{"compound": "GeBiSbS4", "system": "sheet, +1% biaxial strain in its plane", "method": "MACE-MPA-0 (machine-learned potential)", "elastic strain energy [meV per atom]": 1.269, "average in-plane stress (tensile positive) [N/m]": 1.029}
{"compound": "Zr2TiN3", "space_group": "#164", "method": "revPBE", "computed electronic band gap [eV]": 0.00}
{"compound": "ordered Si0.5Ge0.25Sn0.25", "space_group": "#115", "system": "-3% uniaxial strain along [001], other dimensions held", "method": "HSE06@PBE", "computed electronic band gap [eV]": 0.64}
{"compound": "ordered Ag2Sb0.5As0.5", "space_group": "#99", "system": "-3% uniaxial strain along [100]", "method": "PET-OMat-S (machine-learned potential)", "average volume per atom [Å^3/atom]": 20.3}
{"compound": "AlCu", "space_group": "#187", "system": "+2% uniaxial strain along [1-100], other dimensions held", "method": "DFT (PBEsol)", "average DOS within approximately ±0.2 eV of the Fermi level [states/eV per atom]": 0.253, "average band velocity magnitude at E_F [10⁵ m/s]": 8.269, "elastic strain energy [meV per atom]": 2.224}
{"compound": "ZrNbCN", "space_group": "#123", "system": "-1% uniaxial strain along [001]", "method": "CHGNet 0.3.0 (machine-learned potential)", "lowest optical-branch frequency at the BZ center (negative for an imaginary mode) [cm-1]": 92.55}
{"compound": "LaAlO3", "space_group": "#74", "system": "-2% biaxial strain in the (001) plane", "method": "DFT (PBEsol)", "average volume per atom [Å^3/atom]": 10.5, "experiment": "unstrained LaAlO3 (Pm-3m): volume = 11.08 Å³/atom (diffraction)"}
{"compound": "HfZrSe4", "space_group": "C2/m", "system": "+1.5% biaxial strain in the (100) plane", "method": "PET-OMat-S+D3(BJ) (machine-learned potential)", "average volume per atom [Å^3/atom]": 24.9}
{"compound": "SrAlGeH", "space_group": "P3m1", "method": "r2SCAN meta-GGA", "computed minimum direct band gap [eV]": 1.597}
{"compound": "ordered Mg0.4Zn0.6S0.6Se0.4", "space_group": "#160", "method": "WC", "average volume per atom [Å^3/atom]": 22.4}
{"compound": "InGaP2", "space_group": "Pmn21", "system": "-1.5% biaxial strain in the (001) plane", "method": "DFT (PBE)", "elastic strain energy [meV per atom]": 3.590, "mean in-plane stress σ_∥ (positive = tensile) [GPa]": -1.658}
{"compound": "Si5C3Ge2", "space_group": "I-4m2", "system": "-1.6% biaxial strain in the (001) plane", "method": "DFT (PBEsol)", "lattice parameter a [Å]": 3.260, "unit-cell edge length c [Å]": 25.45, "D_calc [g cm⁻³]": 3.950, "mean nearest-neighbour distance [Å]": 2.000, "minimum first-shell coordination distance d_min of Ge [Å]": 2.321, "distance from Ge to its farthest first-shell neighbor [Å]": 2.323}
{"compound": "TcN", "space_group": "#221", "system": "at 1.5 GPa", "method": "LAK", "average volume per atom [Å^3/atom]": 11.1}
{"compound": "ordered Mg0.4Zn0.6O", "space_group": "#44", "system": "+1% biaxial strain in the (001) plane", "method": "r2SCAN meta-GGA", "average electron effective mass [m0]": 0.28}
{"compound": "AuCuSn2", "space_group": "#58", "method": "DFT-LDA", "average DOS within approximately ±0.2 eV of the Fermi level [states/eV per atom]": 0.337}
{"compound": "KLi2AuO2", "space_group": "I4mm", "system": "+1% uniaxial strain along [110]", "method": "mBJ", "computed minimum direct band gap [eV]": 4.347}
{"compound": "TaWS2Se2", "space_group": "#187", "method": "DFT (PBE)", "average DOS within approximately ±0.2 eV of the Fermi level [states/eV per atom]": 0.439}
{"compound": "ordered PbS0.5Se0.25Te0.25", "space_group": "#6", "system": "+2.25% biaxial strain in the (100) plane", "method": "DFT (PBE)", "remark": "doubtful: the gap is so narrow that the bands may be inverted", "average electron effective mass [m0]": 0.40}
{"compound": "rammelsbergite (NiAs2)", "space_group": "Pnnm", "system": "+1.2% uniaxial strain along [010]", "method": "DFT (PBEsol)", "lattice parameter a [Å]": 4.709, "cell parameter along the b axis [Å]": 5.823, "unit-cell edge length c [Å]": 3.521, "D_calc [g cm⁻³]": 7.175, "mean nearest-neighbour distance [Å]": 2.344, "minimum first-shell coordination distance d_min of Ni [Å]": 2.344, "experiment": "NiAs2 (oP6, Pnnm): a = 4.79 Å (on the paper's own axes); unstrained NiAs2 (rammelsbergite, Pnnm): density = 7.1 g/cm³ (specific gravity of natural mineral, ±0.1)"}
{"compound": "WSTe", "space_group": "#164", "system": "P-3m1 order with 15% unlike pairs", "method": "PBE+D3(BJ)", "average volume per atom [Å^3/atom]": 20.6}
{"compound": "tetragonal PbTiO3", "system": "+2.4% biaxial strain in the (001) plane, other dimensions held", "method": "DFT (PBEsol)", "remark": "without LO-TO splitting", "highest phonon wavenumber at q = 0 (without LO–TO splitting) [cm-1]": 667, "experiment": "unstrained PbTiO3 (tetragonal perovskite, P4mm): highest zone-centre phonon = 626.8 cm⁻¹ (ceramic, 300 K, unpolarised Raman)"}
{"compound": "Al", "space_group": "#229", "method": "optB88-vdW", "average volume per atom [Å^3/atom]": 17.3, "experiment": "Al (Fm-3m): volume = 16.60 Å³/atom (diffraction)"}
{"compound": "CdAl2", "space_group": "#164", "method": "r2SCAN meta-GGA", "average DOS within approximately ±0.2 eV of the Fermi level [states/eV per atom]": 0.319, "average band velocity magnitude at E_F [10⁵ m/s]": 12.70}
{"compound": "spinel CdCr2S4", "system": "+0.5% biaxial strain in the (001) plane", "method": "r2SCAN meta-GGA", "average volume per atom [Å^3/atom]": 19.5, "experiment": "unstrained CdCr2S4 (Fd-3m): volume = 19.05 Å³/atom (diffraction)"}